First-principles data

Compound, Space group, System, Theory, Remark, Result, expt.
MoReS4 (molybdenum rhenium sulfide), No. 51, -, LDA, -, density of states within about 0.4 eV of the Fermi level 0.415 states/eV per atom, -
CrMo3C2N2, No. 164, "S_{N} center, substitution level 1/8", r2SCAN, doubtful, substitution energy 1.74 eV, -
intermetallic La2Ni2In, No. 127, "V_{Ni}× center, 30-atom supercell", PBEsol, -, density of states within about 0.4 eV of the Fermi level 0.744 states/eV per atom, -
SnGeSSe, No. 11, -, rev-vdW-DF2, -, electron effective mass 0.22 m_e, -
Ni2B (nickel boride), No. 140, "P_{B} center, substitution level 1/8", WC, -, density of states within about 0.4 eV of the Fermi level 0.644 states/eV per atom, -
MgZn4O5, R3m, "neutral Zn interstitial, 30-atom cell, from the pure elements", PBE, -, formation energy 3.49 eV, -
(010) GeSiP2 surface, No. 8, film thickness 8.6 Å, PBEsol, -, mean distance to the nearest neighbour 2.311 Å; distance between the film's outermost nuclei 6.899 Å; shortest distance between two atoms 2.240 Å, -
CrOCl, No. 59, "freestanding sheet, 3 ML", LDA+U, -, largest spin moment on one atom 2.947 μB, -
B2 NiMn, Pm-3m, "(110) surface, 10.1 Å film", PBEsol, -, work function 4.71 eV, -
CuPt-ordered InGaAs2, No. 160, -, PBE+D3, doubtful: it includes the strain energy of another functional's geometry, formation energy -0.28 eV/atom, -
Bi2Te2S, No. 166, -, PBE+D3(BJ), -, lattice constant a 4.247 Å; lattice constant c 29.39 Å; density 7.653 g/cm³; mean distance to the nearest neighbour 3.010 Å; mean spacing of the layers 9.797 Å, "a = 4.238, c = 29.589 Å (tetradymite), density = 7.3 g/cm³ (tetradymite, natural mineral)"
InGa2Al3N6 (indium gallium aluminum nitride), No. 8, "V_{Al}× center (site 2 of 3), 24-atom supercell", PBE, -, net spin moment of the cell 2.934 μB; largest spin moment on one atom 0.482 μB, -
InGaAl2N4, P3m1, -, AM05, -, calculated band gap 1.12 eV, -
MgZn3Sn2Ge2N8, P1, -, PET-OMat-S (machine-learned potential), -, bulk modulus 137 GPa, -
GaAl5P6, C2/m, -, r2SCAN, doubtful: it includes the strain energy of another functional's geometry, formation energy -0.35 eV/atom, -
SrSnP, P4/nmm, "(100) surface, 8.6 Å film", PW91, -, calculated band gap 0.00 eV, "bulk SrSnP (P4/nmm): band gap = 0 eV (a metal, no gap)"
GeSi2O6, No. 5, -, PBEsol, -, calculated widest gap near the Fermi level 4.514 eV; calculated gap between filled and empty levels 4.514 eV, -
In4AlAs5 (indium aluminum arsenide), No. 119, "(100)-oriented surface, film thickness 4.3 Å", r2SCAN, -, ionization potential 5.35 eV, -
(100) AlNO4 surface, No. 82, film thickness 6.9 Å, SevenNet-l3i5 (machine-learned potential), -, surface energy -0.59 J/m2, -
HfPtSe3Te, No. 156, "P_{Se} center (site 2 of 3), 16.7% P-doped, under -1% (0001) epitaxial strain", PBE+D3(BJ), -, lattice constant a 3.753 Å; lattice constant c 11.35 Å; mean distance from the doped site to its 3 nearest neighbours 2.399 Å; change in volume per atom -1.350 %, -
WSeS, No. 12, "P_{S} center (site 1 of 2), substitution level 1/8", PBE+D3(BJ), -, substitution energy 1.76 eV, -
Cs2NaGaCl6 (cesium sodium gallium chloride), No. 166, -, MACE-MPA-0 (machine-learned potential), -, formation energy -1.75 eV/atom, -
TiNb2N3, Cmcm, "(010) surface, 15.3 Å film", vdW-DF-C09, -, density of states within about 0.2 eV of the Fermi level 0.418 states/eV per atom, -
intermetallic TiWAl4, No. 119, "Hf_{Ti} center, substitution level 1/4", LAK, -, density of states within about 0.4 eV of the Fermi level 0.518 states/eV per atom, -
Hf2InC MAX phase, -, -, r2SCAN, -, density of states within about 0.4 eV of the Fermi level 0.250 states/eV per atom, -
ZnCdSn2O6, R3, -, AM05, -, bulk modulus 139 GPa, -
HfSiC2, R3m, "B substituting for Si, 1 in 7", HSE06, -, calculated widest gap near the Fermi level 1.506 eV; calculated gap between filled and empty levels 0.000 eV; net spin moment of the cell 0.997 μB; largest spin moment on one atom 0.180 μB, -
Hf5AlN8 (hafnium aluminum nitride), No. 119, large pair separation, MACE-MPA-0 (machine-learned potential), -, interaction energy of the pair (negative for attraction) 0.657 eV, -
HfTi3O8, P2, -, r2SCAN, -, calculated widest gap near the Fermi level 3.207 eV; calculated gap between filled and empty levels 3.207 eV, -
4H-SnS2, -, "freestanding sheet, 2 ML", HSEsol, -, electron affinity 5.16 eV, SnS2 (P-3m1): electron affinity = 4.2 eV
(11-20) Sn2SSe surface, No. 166, film thickness 4.1 Å, optB86b-vdW, doubtful: it includes the strain energy of another functional's geometry, surface energy 0.30 J/m2, -
intermetallic WMn, No. 35, -, PBEsol, -, density of states within about 0.2 eV of the Fermi level 1.022 states/eV per atom; spin polarisation near the Fermi level 44.61 %; largest spin moment on one atom 1.491 μB, -